rhombohedral potassium metaniobate, +1% biaxial strain in the (0001) plane; r2SCAN; V/N: 13.2 Å^3/atom; vs measured: unstrained KNbO3 (P4mm): volume = 12.98 Å³/atom (diffraction)